Computed values

compound; space group; case; experiment; theory; remark; result
pyrochlore-type lanthanum zirconium oxide; -; -; -; harmonic phonons in HSE06 (as a correction to r2SCAN's); -; "mean phonon frequency by HSE06 313 cm⁻¹; zero-point energy by HSE06 58.2 meV per atom; lowest phonon among the waves that double the cell (negative if imaginary) by HSE06 48 cm⁻¹; top of the phonon spectrum by HSE06 757 cm⁻¹; root-mean-square displacement of O along one axis at 0 K by HSE06 0.0576 Å; mean force constant of O by HSE06 171 N/m"
Mg2ZnSe2S; Cmc21; -; -; r2SCAN+rVV10; -; "lattice thermal conductivity along a at 300 K by the Boltzmann equation in r2SCAN 9.38 W/(m K); lattice thermal conductivity along b at 300 K by the Boltzmann equation in r2SCAN 10.20 W/(m K); lattice thermal conductivity along c at 300 K by the Boltzmann equation in r2SCAN 10.59 W/(m K); free path beyond which half of the heat is carried at 300 K by the Boltzmann equation in r2SCAN 135.8 nm; mean lattice thermal conductivity with one isotope of each element at 300 K by the Boltzmann equation in r2SCAN 10.44 W/(m K); share of the heat-carrying phonons' scattering that is by four-phonon collisions at 300 K by the Boltzmann equation in r2SCAN 11.7 %"
K-Ca-Bi compound KCaBi; P4/nmm; -; -; DFT-HSE06; -; net moment 0.0 μB per atom
garnet-type Sr3Y2Ge3O12; -; -; -; DFT-r2SCAN; -; "density 5.01 g/cm³; energy above competing phases -42 meV/atom; cohesive energy 5.87 eV/atom"
MnFeB2 (manganese iron boride); Amm2; -; -; DFT-r2SCAN; -; "density 6.62 g/cm³; energy above competing phases -13 meV/atom; cohesive energy 5.44 eV/atom; states at Fermi level 0.35 per eV per atom"
KGd2CuSe4 (potassium gadolinium copper selenide); Cmcm; -; -; r2SCAN with the gap of HSE06, with independent particles; -; "film's extinction coefficient k at 365 nm 0.55; film's refractive index n at 365 nm 3.19"
YMn6Ge6; P6/mmm; -; -; DFT-r2SCAN; -; volume 15 Å³ per atom
ZnZrNb2O8 (zinc zirconium niobium oxide); P2; -; -; DFT-HSE06; -; "electronic permittivity 4.70; lowest optical vibration at Γ 109 cm⁻¹; highest vibration at Γ, with the longitudinal shift 863 cm⁻¹"
SrMg2P2 (strontium magnesium phosphide); P-3m1; -; -; PBEsol, with the gap widened to HSE06's; -; "electronic permittivity with the gap widened to HSE06's 7.1; static permittivity with the gap widened to HSE06's 14.1"
Tm-123 (thulium barium copper oxide); -; -; -; DFT-r2SCAN; -; "ratio of the second-greatest to the greatest of the three principal plasma energies 0.56; share of sunlight that a flat surface absorbs 71 %; transmittance of daylight through a film 200 nm thick 1 %; plasmonic quality −ε1/ε2 at 555 nm 0.00; reflectance at 555 nm 18 %; contrast of the reflectance between polarisations at 555 nm 12 points"
Al4SiC4; Pnma; -; Al4SiC4 (P63mc): volume 11.20 Å³/atom (298 K, diffraction); r2SCAN+rVV10; -; volume 11 Å³ per atom
GaAlBr4 (gallium aluminum bromide); Pnna; -; -; DFT-HSE06; -; volume 37 Å³ per atom
Bi2TiO5; Cmc21; -; -; DFT-HSE06; -; computed band gap 3.9 eV
Li2SiS3; Cmc21; (1 0 0) facet; -; r2SCAN+rVV10; -; ionization potential 6.1 eV
barium tetragermanate (BaGe4O9); P321; (20-21) facet; -; DFT-r2SCAN; -; surface energy 1.2 J/m²
HfSiTe; P4/nmm; -; -; the bands' velocities (r2SCAN, with PBEsol's spin-orbit correction); -; plasma energy in r2SCAN, with any correction for spin-orbit coupling 3.47 eV
BiScTe3; P2/m; -; -; DFT-HSE06; -; computed band gap 0.9 eV
CuMg30MnO32 (copper magnesium manganese oxide); P4/mmm; -; -; r2SCAN+U; the magnetic order is undecided; "largest atomic moment 4.10 μB; magnetisation 0.08 T; lead of parallel spins over the best other order -131 meV per magnetic atom"
LiGaGeO4; Imma; (110) surface; -; DFT-r2SCAN; -; surface energy 1.1 J/m²
Sc5O5N; Cm; -; -; DFT-r2SCAN; -; "shear modulus 111 GPa; Young's modulus 272 GPa"
Ag2MgGeO4; Pc; -; -; DFT-r2SCAN; -; energy of formation -1.5 eV per atom
Os-Sn compound OsSn; P213; (1 1 0) facet; -; DFT-r2SCAN; may be polar; surface energy 1.2 J/m²
NiTeO4; P2/c; -; -; r2SCAN+U, with HSE06's ε∞; -; static permittivity 10
Tb2SeS; I41/amd; -; -; a calculation of the electrons' pair interaction (RPA screening on LDA's bands); -; screened Coulomb repulsion μ 0.24